Simulation summary

Within HSE, a Bi_Sn center in SnSiO4 (space group C222_1) (sublattice concentration 1/4) is found to have a computed widest DOS gap near the Fermi level EF of 2.076 eV, a computed electronic gap between occupied and empty levels of 1.766 eV, a total spin moment per cell of 1 μ_B and a maximum local spin moment of 0.285 μ_B. The (110) surface of rock-salt SrTe (space group Fm-3m) (4.7 Å film) was studied in GGA-PBE, where its computed bandgap equals 2.07 eV. In experiments on bulk SrTe (Fm-3m), the smallest direct gap is 3.6 eV (optical spectroscopy). Within HSEsol, the (100) facet of GeSiO4 (space group P-42_1m) (slab thickness = 8.6 Å) is found to have a valence band maximum below the vacuum level of 9.84 eV. zinc-blende aluminum phosphide (space group F-43m) was studied in HSE, where its computed bandgap equals 2.42 eV. In the lab, it shows a band gap of 2.43 eV. A sheet of HfTaTe4 (space group P2/m) (1 layer) was studied in LDA, where its D(E) averaged from about 0.2 eV below to about 0.2 eV above EF equals 0.539 states/eV per atom. The (100) facet of VOTe (space group Cmmm) (slab thickness = 12.8 Å) was studied in r²SCAN, where its work function φ equals 5.20 eV. A S_Te center in NiTeSe (space group P3m1) (sublattice concentration 1/9) was studied in r²SCAN, where its D(E) averaged from about 0.4 eV below to about 0.4 eV above EF equals 0.440 states/eV per atom. The (100) facet of Ga2AlP3 (space group I-4m2) (slab thickness = 5.8 Å) was studied in HSE06@PBE, where its CBM depth below vacuum equals 4.87 eV. Within PET-OMAD-S (machine-learned potential), the (0001) facet of C40 HfSn2 (slab thickness = 5.1 Å) is found to have a surface energy γ of 1.15 J m⁻². Within HSE, the (11-20) facet of Cd3S2Se (space group P3m1) (slab thickness = 6.4 Å) is found to have a computed lowest direct band-gap energy E_dir of 2.593 eV. The (100) facet of Si2CGe (space group Pmn2_1) (slab thickness = 6.9 Å) was studied in LDA (remark: doubtful: it includes the strain energy of another functional's geometry), where its surface energy γ equals 1.35 J m⁻². Within GGA-PBE, beta-AlGaO3 (space group C2/m) is found to have a shortest interatomic distance of 1.853 Å. The (0001) facet of silver (space group R-3m) (slab thickness = 7.1 Å) was studied in SCC-DFTB (tight binding), where its D(E) averaged from about 0.2 eV below to about 0.2 eV above EF equals 0.369 states/eV per atom. Within GGA-PBEsol, a neutral V_Te center (next to 2 Bi and 1 Sb) in a sheet of BiSbTe3 (cell size N_atoms = 20) is found to have a z_max − z_min of the atomic positions of 7.380 Å, a mean radial displacement of the defect's first coordination shell (positive outward) of -0.075 Å and a largest atomic shift in the host crystal of 0.201 Å. A free-standing 2D crystal of 14H-cadmium iodide (space group P3m1) (3 layers thick) was studied in PET-OMat-S+D3(BJ) (machine-learned potential), where its cleavage energy equals 0.22 J m⁻². Within r²SCAN, the (100) facet of Cs5Sr2Sb3 (space group I4/mmm) (slab thickness = 8.8 Å) is found to have a computed bandgap of 0.00 eV. Within GGA-PBE, the (010) facet of NbMo (space group Cmmm) (slab thickness = 9.1 Å) (remark: doubtful: it includes the strain energy of another functional's geometry) is found to have a surface energy γ of 2.51 J m⁻². Within r2SCAN+rVV10, Mg4ZnCd2O7 (space group Cm) is found to have a V/N of 10.5 Å^3/atom. Within GGA-PBE, the (110) surface of MoB4 (space group Immm) (5.1 Å film) is found to have a work function φ of 4.91 eV. Sc2InGaO6 (space group P-3m1) was studied in HSE, where its computed bandgap equals 3.76 eV. Within GGA-PBEsol, a neutral V_Al center (next to 8 Al, 2 Nb and 2 Ta) in TaNbAl6 (space group C2/m) (supercell size: 24 atoms, reference: pure elements) is found to have an E_form of 2.34 eV. A free-standing 2D crystal of ZrSeTe (space group R3m) (3 layers thick) was studied in LDA+SOC (remark: doubtful: the gap is so narrow that the bands may be crossed or inverted), where its computed lowest direct band-gap energy E_dir equals 0.429 eV. Within GGA-PBEsol, the (001) facet of titanium dioxide (space group Pnma) (slab thickness = 9.0 Å) is found to have a valence band maximum below the vacuum level of 6.66 eV. Measurements on TiO2 (P42/mnm) find an ionisation energy of 7.57 eV (single crystal, (001) face, UPS work function plus XPS valence-band edge). Within MACE-MPA-0+D3(BJ) (machine-learned potential), a free-standing 2D crystal of In2TeSe (space group R3m) (3 layers thick) is found to have a cleavage energy of 0.31 J m⁻². Within r²SCAN, the (11-20) surface of MgZnO2 (space group P3m1) (4.9 Å film) is found to have a CBM depth below vacuum of 3.18 eV. Within GGA-PBEsol, a (111) film of NiAg3 (about 9 Å thick, with Cu for the outermost Ag) (remark: doubtful) is found to have a D(E) averaged from about 0.2 eV below to about 0.2 eV above EF of 0.592 states/eV per atom. A neutral Li_i center in GaAl2N3 (space group P3m1) (cell size N_atoms = 24) was studied in r²SCAN, where its computed widest DOS gap near the Fermi level EF equals 3.451 eV and its computed electronic gap between occupied and empty levels equals 0.000 eV. In the lab, GaAl2N3 (alloy, P63mc) shows a band gap of 4.87 eV (film, optical transmittance and reflectance). The (110) facet of B2 LiPd (slab thickness = 10.4 Å) was studied in GGA-PBE, where its D(E) averaged from about 0.2 eV below to about 0.2 eV above EF equals 0.380 states/eV per atom. Within LDA, a sheet of AsGaSe2Te (space group Cm) (2 layers) is found to have a computed bandgap of 0.00 eV. A neutral V_Ga center in lithium thiogallate (space group P3m1) (cell size N_atoms = 36) was studied in HSEsol (remark: doubtful), where its total spin moment per cell equals 3 μ_B. The (100) surface of Li2Sr2CTe (space group Pmn21) (8.2 Å film) was studied in GGA-PBEsol, where its valence band maximum below the vacuum level equals 2.51 eV. A free-standing 2D crystal of BiSb3Se2Te4 (space group Cm) (2 layers thick) was studied in PBE+D3(BJ), where its CBM depth below vacuum equals 4.42 eV.